DFT results

With r2SCAN, we obtain for a Nb4Ca3O12F2(21-31) slab (R-3m) a surface energy per unit area of 1.07 J m-2.

Calculations on Ru3Co (P-6m2) with r2SCAN yield a volumetric mass density of 11.62 g cm⁻³, an energy relative to competing phases of 108 meV atom⁻¹, a cohesive energy per atom of 5.80 eV atom⁻¹ and a D(E_F) of 0.81 per eV per atom.

With HSE06, we obtain for In2O3 (Pbcn) an enthalpy of formation of -1.58 eV atom⁻¹. Measurements on In2O3 (Ia-3) find a formation enthalpy of -930.9 kJ/mol (298 K).

Calculations on SnMgNa2S4 (C2) with HSE06 yield a computed minimum direct energy gap of 3.04 eV.

With r2SCAN, we obtain for a CuLiCO3(010) slab (Ibca) a surface energy per unit area of 0.19 J m-2.

With r2SCANh, we obtain for orthorhombic HgO a computed minimum direct energy gap of 2.78 eV, a bandgap calculated with spin–orbit coupling (SOC) of 2.39 eV, a volumetric mass density of 10.77 g cm⁻³ and an energy relative to competing phases of -362 meV atom⁻¹. In the lab, it shows a band gap of 1.9 eV (powder) and a density of 11.14 g/cm³ (montroydite, orthorhombic).

Calculations on PbRb2Cl6 (Fm-3m) with HSE06 yield a computed bandgap energy of 2.39 eV.

Calculations on MoInO3 (P-1) with r2SCAN+U yield a shear modulus G of 49 GPa and a tensile modulus of 130 GPa.

With Boltzmann equation in r2SCAN+rVV10, with Be's mass set to 112.4, we obtain for BeCu2SiTe4 (I-42m) (temperature: 300, grain: 20, mass of: Be, mass: 112.4) a share of κ_lat due to interband phonon tunnelling at 300 K (r2SCAN, Boltzmann equation, mass substitution on one element) of 0.99 %, a four-phonon scattering fraction for heat-carrying modes at 300 K from the Boltzmann transport equation with r2SCAN and an altered atomic mass for one element of 12.1 %, a mean free path above which phonons carry half of the heat at 300 K (Boltzmann transport equation, r²SCAN, altered mass for one element) of 130.7 nm, an a-axis lattice thermal conductivity κ_lat at 300 K with mass substitution on one element (r2SCAN, phonon BTE) of 10.49 W/(m·K), a b-direction κ_ph at 300 K from the Peierls–Boltzmann equation at the r²SCAN level, with one element assigned a different atomic mass of 10.49 W/(m·K) and a c-axis lattice thermal conductivity at 300 K from the Boltzmann transport equation in r2SCAN with the atomic mass of one element altered of 9.05 W/(m·K).

With r2SCANh, we obtain for Ti3GeO8 (P2/m) a computed minimum direct energy gap of 2.92 eV, a bandgap calculated with spin–orbit coupling (SOC) of 2.92 eV, a volumetric mass density of 4.74 g cm⁻³ and an energy relative to competing phases of 17 meV atom⁻¹.

Calculations on Ni3Sn-type InNi3 (temperature: 800) with PET-OMat, by classical dynamics at 300 K yield a linear thermal expansivity at 300 K by molecular dynamics using a universal machine-learned force field of 15.0 ppm/K.

Calculations on Ag3Rb3P2 (R-3m) with HSE06 yield a computed bandgap energy of 2.05 eV.